Computed values

At the DFT-r2SCAN level, MoFeB in Pnma shows a net moment of 0.0 μB per atom. According to DFT-r2SCAN, YZn<sub>2</sub> in No. 227 has a density of 6.45 g/cm³, an energy above competing phases of 73 meV/atom, a cohesive energy of 2.74 eV/atom and a states at Fermi level of 0.52 per eV per atom. At the r2SCAN+rVV10 level, the (100) surface plane of CdHg<sub>2</sub>SeTe<sub>2</sub> in No. 44 shows a surface energy of 0.3 J/m². According to DFT-r2SCAN, the (0001) surface plane of AlAuTi in No. 194 has an adsorption energy of H by r2SCAN of -0.05 eV, an adsorption energy of CO by r2SCAN of -2.07 eV and an adsorption energy of H less that of CO by r2SCAN of 2.02 eV. At the r2SCAN+rVV10 level, the (2-1-13) surface plane of Ag<sub>3</sub>SnTe<sub>3</sub> in No. 148 shows a surface energy of 0.4 J/m². At the DFT-r2SCAN level, Ge<sub>3</sub>Mn<sub>10</sub>Si<sub>3</sub> in No. 38 (elements: metals) shows an energy of the cheapest swap of two unlike atoms of -0.09 eV. At the DFT-r2SCAN level, the (20-21) surface plane of B<sub>2</sub>GdIr<sub>3</sub> in No. 191 shows a surface energy of 2.0 J/m². According to DFT-r2SCAN, the (104) surface of YCo2Si2 in I4/mmm (no spin) has a surface energy of 2.0 J/m². At the DFT-r2SCAN level, Cu<sub>2</sub>NiO<sub>4</sub> in No. 15 shows a bulk modulus of 156 GPa. According to HSE06+D3, AlCuP<sub>2</sub>Se<sub>6</sub> in No. 146 has a theoretical least direct gap of 2.25 eV, a theoretical band gap with spin-orbit coupling of 2.17 eV, a density of 4.96 g/cm³ and an energy above competing phases of -48 meV/atom. At the DFT-r2SCAN level, Be<sub>3</sub>O<sub>4</sub>Sr in No. 190 shows a net moment of 0.0 μB per atom. At the r2SCAN with the RPA's correction level, a neutral vacant N site (VN) in N<sub>2</sub>YZr in No. 166 shows an energy of a vacancy of the most electronegative element with the RPA's correction of 4.08 eV. At the TASK level, Ca<sub>2</sub>O<sub>4</sub>Ti in No. 139 shows a theoretical excess of the least direct gap over the band gap in TASK of 0.28 eV. According to DFT-r2SCAN, the (221) surface plane of Al<sub>3</sub>Co<sub>5</sub> in No. 65 has a surface energy of 2.3 J/m². At the r2SCAN+rVV10 level, BBaF<sub>2</sub>GaO<sub>3</sub> in No. 176 shows a bulk modulus of 84 GPa. In the lab, BaZn2(BO3)2 (P212121) shows a volume of 12.63 Å³/atom (diffraction). According to DFT-HSE06, BaZn2(BO3)2 in P212121 has a volume of 13 Å³ per atom. At the DFT-r2SCAN level, Hf8Ti24N32Cl in Amm2 (no spin) shows an energy of formation of -1.8 eV per atom. At the DFT-r2SCAN level, the (001) surface plane of MoPt in No. 51 shows a work function of 5.2 eV. According to BEEF-vdW, Y2Rh3Al9 in Cmcm has a density of 5.13 g/cm³ and a states at Fermi level of 0.36 per eV per atom. According to DFT-r2SCAN, the (100) surface plane of CaHf<sub>3</sub>N<sub>4</sub> in No. 221 has a surface energy of 1.3 J/m². When SeSn (Fm-3m) is measured, the volume is 27.27 Å³/atom (diffraction). According to DFT-r2SCAN, rock salt SeSn has a volume of 27 Å³ per atom. At the r2SCAN+rVV10 level, the (101) surface plane of K<sub>3</sub>Ge(OH)S<sub>3</sub>·H<sub>2</sub>O in No. 2 shows a surface energy of 0.3 J/m². At the DFT-PBEsol level, AsCe<sub>4</sub>S<sub>3</sub> in No. 139 shows a bulk modulus of 87 GPa. According to DFT-r2SCAN, the (40-1) surface plane of As<sub>2</sub>Ca<sub>2</sub>Mn<sub>2</sub>O in No. 12 has a surface energy of 0.7 J/m². At the the study of a defect in HSE06 (with r2SCAN's lattice and size correction) level, a S dopant on a Bi site (SBi) in Al<sub>2</sub>AsBi in No. 122 shows a defect's donor level by HSE06, below the conduction-band bottom of 0.11 eV, a defect's acceptor level by HSE06, above the valence-band top of 1.22 eV and a defect's deepest level by HSE06, from the nearer band edge of 0.11 eV. At the r2SCAN+rVV10 level, the (0001) surface plane of AlInSe<sub>3</sub> in No. 169 (remark: may be polar) shows a surface energy of 0.5 J/m². At the r2SCAN+rVV10 level, Tl2Mo2TeO9 in C2/c shows a density of 6.59 g/cm³, an energy above competing phases of 5 meV/atom and a cohesive energy of 4.90 eV/atom. According to revTPSS, TaW in No. 65 has an energy of formation of -0.1 eV per atom. At the DFT-r2SCAN level, NaAlTi3O8 in Cm shows a density of 3.82 g/cm³, an energy above competing phases of 3 meV/atom and a cohesive energy of 6.37 eV/atom. According to DFT-r2SCAN, TiVO4 in C2/m (remark: the magnetic order is undecided) has a net moment of 0.2 μB per atom. According to B3LYP, Ag16GaAl8B7S32 in I-4 has a net moment of 0.0 μB per atom. At the r2SCAN+D4 level, 1T-TiSe2 in P-3m1 shows a shear modulus of 23 GPa and a Young's modulus of 56 GPa.